First-principles data

We ran GGA-PBEsol on NaLi2MoO4 (I-4) and found that its largest spin moment on one atom is 0.651 μB, its median energy of the optical transitions is 6.245 eV and its energy relative to the I-42m order is 18.89 meV/atom.
We ran HSE on SrMnCl4 (P2/m) (120° spin spiral) and found that its largest spin moment on one atom is 4.589 μB and its energy relative to the parallel start is -0.400 meV per Mn atom.
We ran r2SCAN+D3(BJ) on CuF3 (C2/m) and found that its largest spin moment on one atom is 1.124 μB and its median energy of the optical transitions is 3.581 eV.
When Cs2RuF6 (Fm-3m) is calculated with mBEEF, the largest spin moment on one atom is 1.569 μB.
When TiCoGe (P-62m) is calculated with PBEsol+SOC (remark: doubtful: the result may owe much to the strain of another method's geometry), the largest spin moment on one atom is 0.319 μB.
When NpCl4 (I41/amd) is calculated with PBEsol+SOC, the largest spin moment on one atom is 2.756 μB and the largest orbital moment on one atom, in size is 3.614 μB.
When TiWAl10 (P312) (+1.5% biaxial strain in the (0001) plane) is calculated with rVV10 (remark: doubtful), the largest spin moment on one atom is 0.000 μB.
We ran HSE on K2FeFCl4 (P4/mmm) (remark: not the ground state) and found that its largest spin moment on one atom is 4.199 μB and its median energy of the optical transitions is 11.73 eV.
When LaNiO6Cl (P312) is calculated with BLYP (remark: not the ground state), the largest spin moment on one atom is 0.000 μB.
We ran MS2 on TlAgMnSnBr6 (R3) and found that its largest spin moment on one atom is 4.368 μB.
When Ti3VS3Se5 (P3m1) is calculated with HSE06+D3(BJ), the largest spin moment on one atom is 1.253 μB.
When Li2MnTeO6 (R3) (spins up-up-down) is calculated with GAM, the largest spin moment on one atom is 2.984 μB and the energy relative to the parallel start is 11.74 meV per Mn atom.
When CsCrSO6 (P312) (120° spin spiral) is calculated with HSE, the largest spin moment on one atom is 1.226 μB and the energy relative to the parallel start is -3.997 meV per Cr atom.
We ran r²SCAN on PdCo2RhO6 (R3) (R3 order with 50% unlike pairs) and found that its largest spin moment on one atom is 2.340 μB.
When MnTe (F-43m) (+0.75% biaxial strain in the (111) plane) is calculated with MS-PBEl, the largest spin moment on one atom is 4.454 μB. In experiments on unstrained MnTe (NiAs type, P63/mmc), the ordered moment is 5 μB (for Mn).
We ran HSE on LuNi7O12 (Im-3) and found that its largest spin moment on one atom is 1.096 μB.
We ran r2SCAN+rVV10 on CoMnO2F2 (Cmmm) (remark: not the ground state) and found that its largest spin moment on one atom is 3.479 μB.
We ran HLE16 on K2CuC2O6 (Fdd2) (at 9 GPa) and found that its largest spin moment on one atom is 0.474 μB.
When KNiSbBr2Cl4 (C2) is calculated with M05, the largest spin moment on one atom is 1.605 μB.
When Li4CoSn2S7 (C2) is calculated with mBEEF, the largest spin moment on one atom is 2.470 μB.
We ran r²SCAN on AgFe2SbTe4 (Aem2) (remark: doubtful: it relaxed to a cell whose proportions differ from the given one's by over 8%) and found that its largest spin moment on one atom is 3.279 μB.
We ran r²SCAN on BaCeFe2O6 (P4/mmm) (remark: doubtful) and found that its largest spin moment on one atom is 3.399 μB.
When IrTl2PO8 (Cmmm) is calculated with HSE (remark: doubtful: the run may have ended in a false, metastable or unconverged electronic or spin state), the largest spin moment on one atom is 1.131 μB.
When AgCuFe2O4 (P-6m2) is calculated with SCAN+rVV10, the largest spin moment on one atom is 4.126 μB.
We ran rMS-RPBEl on BaOsF6 (R-3m) (at 5 GPa) and found that its largest spin moment on one atom is 1.610 μB.
We ran HSE on fluorite NpO2 and found that its largest spin moment on one atom is 2.699 μB.
When C14H8CuN6O2 (P-1) (at 3 GPa) is calculated with SOGGA11, the largest spin moment on one atom is 0.491 μB.
When CuCr5Se8 (F-43m) is calculated with HSE, the largest spin moment on one atom is 3.622 μB.
We ran GGA-PBEsol on MnPt4Ni5 (P4/m) and found that its largest spin moment on one atom is 0.000 μB.
We ran HSE on AlVO3 (C2/m) (120° spin spiral) and found that its largest spin moment on one atom is 1.799 μB.
We ran HSE on LaFeO3 (P4/mbm) and found that its largest spin moment on one atom is 4.175 μB. Experiment gives LaFeO3 (Pnma) an ordered moment of 4.4 μB (for Fe, 110 K, neutron powder diffraction).
When antifluorite K2ReCl6 is calculated with vdW-DF-cx (remark: not the ground state), the largest spin moment on one atom is 2.156 μB. Experiment gives K2ReCl6 (Fm-3m) an ordered moment of 2.6 μB (for Re, 4.2 K).